{"formula": "wurtzite MnTe", "sg": "P6₃mc", "xc": "optB86b-vdW", "remark": "not the ground state", "net magnetic moment [μB per atom]": 2.46}
{"formula": "SnGeO₃", "sg": "R-3", "case": "two-dimensional structure, number of layers: 2", "xc": "rVV10", "mean electron effective mass [electron masses]": 0.80}
{"formula": "CsK₄H₅(1 1 0) surface", "sg": "C2/m", "case": "11.5 Å thick", "xc": "HSE06", "distance between the film's outermost nuclei [Å]": 10.57, "shortest distance between two atoms [Å]": 2.439}
{"formula": "TiNbSi₄(1 0 0) surface", "sg": "C2/m", "case": "20.4 Å thick", "xc": "PBEsol", "density of states within about 0.2 eV of the Fermi level [states/eV per atom]": 0.515}
{"formula": "WO₂Cl₂", "sg": "Cc", "case": "two-dimensional structure, layer count 1", "xc": "rVV10", "calculated smallest direct gap [eV]": 2.164, "measured": "bulk WO2Cl2 (Cc): band gap = 2.8 eV (UV-vis diffuse reflectance)"}
{"formula": "Mg₂InAl₃O₈", "sg": "C2/m", "case": "Si at the Al position (4-fold site), 1 of 6 replaced", "xc": "r2SCAN", "lattice constant a [Å]": 10.10, "lattice constant b [Å]": 5.814, "lattice constant c [Å]": 5.922, "mean distance from the doped site to its 4 nearest neighbours [Å]": 1.684, "change in volume per atom [%]": 1.274}
{"formula": "Cd₃ZnS₄", "sg": "R3m", "case": "neutral Zn self-interstitial, supercell size: 32 atoms, reference: pure elements", "xc": "LDA", "remark": "doubtful: it includes the strain energy of another functional's geometry", "formation energy [eV]": 2.19}
{"formula": "Sr2CoWO6", "sg": "I4/m", "case": "(100) surface, 8.3 Å film", "xc": "PBEsol", "remark": "not the ground state", "net magnetic moment [μB per atom]": 0.30}
{"formula": "Y₃LuSi₄", "sg": "Cm", "xc": "PBEsol", "density of states within about 0.4 eV of the Fermi level [states/eV per atom]": 0.565, "shear modulus (Hill average) [GPa]": 66.89, "Young's modulus (Hill average) [GPa]": 162.1, "highest zone-centre vibration of the computed cell [cm⁻¹]": 379.0, "Poisson's ratio (Hill average)": 0.212, "longitudinal speed of sound in a polycrystal [km/s]": 5.738}
{"formula": "V₂CdCl₆", "sg": "C2/m", "xc": "rVV10", "remark": "not the ground state", "largest spin moment on one atom [μB]": 2.564}
{"formula": "Sr₂PdNi₃As₄", "sg": "P-4m2", "xc": "HSE06", "formation energy [eV per atom]": -0.74}
{"formula": "MgAg₃(0001) surface", "sg": "P6₃/mmc", "case": "9.5 Å thick", "xc": "BEEF-vdW", "remark": "doubtful", "density of states within about 0.2 eV of the Fermi level [states/eV per atom]": 0.351}
{"formula": "La2AgCu", "sg": "Pmn21", "xc": "HISS+SOC", "density of states within about 0.2 eV of the Fermi level [states/eV per atom]": 0.506}
{"formula": "Rb₂KNbO₄", "sg": "I-42m", "case": "Ba at the K position, 1 of 4 replaced", "xc": "r2SCAN", "lattice constant a [Å]": 5.653, "lattice constant c [Å]": 11.91, "mean distance from the doped site to its 4 nearest neighbours [Å]": 2.640, "change in volume per atom [%]": 1.345}
{"formula": "LiLaGe₂", "sg": "Pnma", "case": "Si at the Ge position (4-fold site), 1 of 16 replaced", "xc": "PBEsol", "substitution energy [eV]": 0.20}
{"formula": "MgMn2P2O8F2", "sg": "P1", "case": "neutral F vacancy (next to 2 Mn), 30-atom cell", "xc": "PBEsol", "remark": "doubtful: the cell isn't fully relaxed", "net spin moment of the cell [μB]": 17, "largest spin moment on one atom [μB]": 3.942}
{"formula": "GeI₂", "sg": "P6₃mc", "xc": "HSEsol", "mean electron effective mass [electron masses]": 0.29}
{"formula": "PoHgSe2", "sg": "C2/m", "case": "sheet, 4 layers", "xc": "rVV10", "calculated smallest direct gap [eV]": 0.493}
{"formula": "Nb₃TiC₂Ge₂", "sg": "P3m1", "case": "Zr at the Ti position, 1 of 4 replaced", "xc": "r2SCAN", "density of states within about 0.4 eV of the Fermi level [states/eV per atom]": 0.441}
{"formula": "Ti₂In", "sg": "P6₃/mmc", "xc": "SevenNet-0 (machine-learned potential)", "bulk modulus [GPa]": 117}
{"formula": "Hf₄S₅Se₃", "sg": "P3m1", "case": "Nb at the Hf position (site 2 of 4), 1 of 12 replaced", "xc": "r2SCAN+D3(BJ)", "lattice constant a [Å]": 3.658, "lattice constant c [Å]": 24.01, "mean distance from the doped site to its 6 nearest neighbours [Å]": 2.570, "change in volume per atom [%]": -0.966}
{"formula": "MgZr", "case": "(001) film, about 10 Å thick ({100} on the underlying cubic axes), with Ag for the outermost Mg", "xc": "EV93", "remark": "doubtful", "density of states within about 0.2 eV of the Fermi level [states/eV per atom]": 0.473}
{"formula": "Sr2MoAlO6", "sg": "Fm-3m", "case": "neutral O vacancy, 40-atom cell", "xc": "r2SCAN", "mean outward shift of the defect site's first shell of neighbours [Å]": 0.029, "largest shift of a host atom [Å]": 0.130}
{"formula": "Ti₄In₂CO", "sg": "P-3m1", "xc": "rSCAN", "density of states within about 0.4 eV of the Fermi level [states/eV per atom]": 0.533}